First-principles data

Cs2CrVF6 (I4/mmm) by r2SCAN+U → K0 52 GPa
UAsTe (I4/mmm) by DFT (r2SCAN) → V/N 26.0 Å3/atom [measured: volume = 24.74 Å³/atom (diffraction)]
BaMgTeSe (P63mc) by r2SCAN+rVV10 → V/N 35.9 Å3/atom
Pd3Bi (Pmma) by DFT (r2SCAN) → V/N 17.3 Å3/atom
Sr2NiReO6 (I4/m) by r2SCAN+U+rVV10 (remark: the magnetic order is undecided) → net magnetic moment μ 0.30 μ_B/atom
AgIrF7 (C2/m) by DFT (r2SCAN) → density ρ 4.35 g/cc, energy relative to the most stable decomposition products 54 meV atom⁻¹, energy of cohesion 3.31 eV atom⁻¹
KMnF3 (Cmcm) by r2SCAN+U → maximum local moment m_max 4.24 μ_B, net magnetization 0.00 T, min(E_non-FM) − EFM -7 meV per magnetic atom [measured: KMnF3 (Pnma): ordered moment = 4.8 μB (for Mn, 10 K, neutron powder diffraction)]
La3Sb2Te (Immm) by DFT (r2SCAN) → K0 57 GPa